First-principles data

Formula	Space group	System	experiment	Functional	Remark	Result
alpha-Na2MoO4	-	tantalum replacing molybdenum (TaMo), 1 out of 4	undoped Na2MoO4 (Fd-3m): optical gap 4.57 eV (absorption edge from [F(R)hv]^2 plot, UV-Vis diffuse reflectance)	PBEsol	-	calculated largest gap near EF 4.214 eV; calculated HOMO-LUMO energy gap ΔEHL 0.000 eV
GeSi5N8	I-4	Sb substituting for Si (site 2 of 2), 1 in 10	-	r2SCAN	-	calculated largest gap near EF 1.361 eV; calculated HOMO-LUMO energy gap ΔEHL 0.281 eV
Ba2ScSbO6	P4/mmm, tetragonal	neutral interstitial oxygen (O(i)), calculated in a cell of 40 atoms	undoped Ba2ScSbO6 (Fm-3m): band gap 4.2 eV (powder, diffuse reflectance)	vdW-DF-cx	-	calculated largest gap near EF 0.628 eV; calculated HOMO-LUMO energy gap ΔEHL 0.628 eV
Mg5Zn3O8	R3m, rhombohedral	fluorine replacing oxygen (FO) (site 3 of 8), 4.17% F substitution	-	HSE06	doubtful: the moment doesn't fit the electron count, so bands are partly filled on this k-mesh	calculated largest gap near EF 3.439 eV; calculated HOMO-LUMO energy gap ΔEHL 0.000 eV; net spin magnetic moment per cell 0.556 μ_B; highest spin moment of any atom 0.037 μ_B
Mo2W2HO11	I4mm, tetragonal	-	-	PBE	-	calculated largest gap near EF 0.428 eV; calculated HOMO-LUMO energy gap ΔEHL 0.000 eV
NbVO5	P1, triclinic	neutral oxygen vacancy (Vac(O)) (next to 1 Nb and 2 V), calculated in a cell of 28 atoms	-	PBE	-	calculated largest gap near EF 1.531 eV; calculated HOMO-LUMO energy gap ΔEHL 0.069 eV
willemite-II Si3N4	I-43d, cubic	carbon replacing nitrogen (CN), 6.25% C substitution	undoped Si3N4 (amorphous): band gap 5.0 eV (approximate value)	HSE06	doubtful	calculated largest gap near EF 2.424 eV
Si12CN15	P-6	-	-	PBEsol+D3	-	calculated largest gap near EF 2.472 eV; calculated HOMO-LUMO energy gap ΔEHL 0.186 eV
Cd2HgF6	P-3m1, trigonal	copper replacing cadmium (CuCd), 1 out of 8	-	HSE06	-	calculated largest gap near EF 3.747 eV; calculated HOMO-LUMO energy gap ΔEHL 3.747 eV; net spin magnetic moment per cell 1 μ_B; highest spin moment of any atom 0.848 μ_B
KNaLi2Se2	P4mm	-	-	PBEsol0	-	calculated largest gap near EF 3.674 eV; calculated HOMO-LUMO energy gap ΔEHL 3.674 eV
ScAlN2	P3m1, trigonal	carbon replacing nitrogen (CN) (next to 1 Al and 3 Sc), 1 out of 18	-	PBEsol	-	calculated largest gap near EF 2.523 eV; calculated HOMO-LUMO energy gap ΔEHL 0.000 eV
B4 ZnO	-	fluorine replacing oxygen (FO), 1 out of 18	undoped ZnO (hexagonal, P63mc): band gap 3.3 eV	AM05	-	calculated largest gap near EF 0.668 eV; calculated HOMO-LUMO energy gap ΔEHL 0.000 eV
MgCd2Hg3S6	Cm	neutral O interstitial, 36-atom cell	-	PBEsol+D3	-	calculated largest gap near EF 0.308 eV; calculated HOMO-LUMO energy gap ΔEHL 0.308 eV
Cd2SSe	P3m1, trigonal	-	-	PBE0	-	calculated largest gap near EF 2.451 eV; calculated HOMO-LUMO energy gap ΔEHL 2.451 eV
SnSi2C3	Imm2, orthorhombic	-	-	HSEsol	-	calculated largest gap near EF 1.810 eV; calculated HOMO-LUMO energy gap ΔEHL 1.810 eV
KInBr2	P-3m1, trigonal	neutral indium-on-potassium antisite defect (InK), calculated in a cell of 36 atoms	-	HSE06	-	calculated largest gap near EF 3.240 eV; calculated HOMO-LUMO energy gap ΔEHL 3.240 eV
Li2CrF6	P4_2/mnm, tetragonal	antimony replacing chromium (SbCr), 1 out of 4	-	PBEsol	-	calculated largest gap near EF 2.143 eV; calculated HOMO-LUMO energy gap ΔEHL 0.000 eV
TiSiO4	C2, monoclinic	bismuth replacing titanium (BiTi), 1 out of 6	-	PBEsol	-	calculated largest gap near EF 2.975 eV; calculated HOMO-LUMO energy gap ΔEHL 0.481 eV
SnSiC2	P3m1, trigonal	antimony replacing tin (SbSn) (site 1 of 3), 1 out of 9	-	PBEsol	-	calculated largest gap near EF 0.786 eV; calculated HOMO-LUMO energy gap ΔEHL 0.000 eV
Cs2NaAlCl6	Fm-3m, cubic	lithium replacing sodium (LiNa), 1 out of 4	-	HSE06	-	calculated largest gap near EF 5.563 eV; calculated HOMO-LUMO energy gap ΔEHL 5.563 eV
6H-SiC	P63mc	neutral C-on-Si antisite (site 1 of 3), 48-atom cell	undoped SiC (6H, P63mc): band gap 2.9 eV	HSE06@PBE	-	calculated largest gap near EF 2.401 eV; calculated HOMO-LUMO energy gap ΔEHL 2.401 eV
Cd2SeTe	Cm, monoclinic	-	-	PBEsol+D3(BJ)	-	calculated largest gap near EF 0.583 eV; calculated HOMO-LUMO energy gap ΔEHL 0.583 eV
4H-ZnS	P63mc	In substituting for Zn (site 2 of 2), 25% In	undoped ZnS (4H, P63mc): band gap 3.85 eV	HSE06	-	calculated largest gap near EF 0.885 eV; calculated HOMO-LUMO energy gap ΔEHL 0.000 eV
RbKH2	R-3m, rhombohedral	-	-	LDA	-	calculated largest gap near EF 2.730 eV; calculated HOMO-LUMO energy gap ΔEHL 2.730 eV
Ca3PCl3 perovskite	-	germanium replacing phosphorus (GeP), 1 out of 4	-	PBE	-	calculated largest gap near EF 1.246 eV; calculated HOMO-LUMO energy gap ΔEHL 0.000 eV
Hf2ZrTiO8	Pm, monoclinic	neutral oxygen vacancy (VO) (next to 3 Hf and 1 Zr), calculated in a cell of 24 atoms	-	HSE06	-	calculated largest gap near EF 2.946 eV; calculated HOMO-LUMO energy gap ΔEHL 1.286 eV
Ga2AlAs2Sb	P1	neutral Ga vacancy (site 3 of 4), 24-atom cell	-	r2SCAN	-	calculated largest gap near EF 0.529 eV; calculated HOMO-LUMO energy gap ΔEHL 0.000 eV
GaAl5As6	P3m1, trigonal	neutral arsenic vacancy (VAs) (site 6 of 6), calculated in a cell of 36 atoms	-	HSE06	doubtful: differences from other cells or methods may come from unequal k-meshes, smearings or other settings	calculated largest gap near EF 0.705 eV; net spin magnetic moment per cell 1 μ_B; highest spin moment of any atom 0.077 μ_B
CdMgS2	P3m1, trigonal	neutral sulfur vacancy (VS) (next to 3 Cd and 1 Mg), calculated in a cell of 36 atoms	-	HSE06@PBE	-	calculated largest gap near EF 2.858 eV; calculated HOMO-LUMO energy gap ΔEHL 2.858 eV
layered alpha-LiAlO2	-	-	-	PBE+D3	-	calculated largest gap near EF 6.497 eV; calculated HOMO-LUMO energy gap ΔEHL 6.497 eV
SnGeSiN4	Imma, orthorhombic	antimony replacing germanium (SbGe), 1 out of 4	-	rSCAN	-	calculated largest gap near EF 2.039 eV; calculated HOMO-LUMO energy gap ΔEHL 0.000 eV
Ag3SBr	R3, rhombohedral	tellurium replacing sulfur (TeS), 1 out of 7	Ag3SBr (cubic anti-perovskite, Pm-3m): band gap 0.97 eV (film, photothermal deflection spectroscopy)	HSE06@PBE	-	calculated largest gap near EF 1.302 eV; calculated HOMO-LUMO energy gap ΔEHL 1.302 eV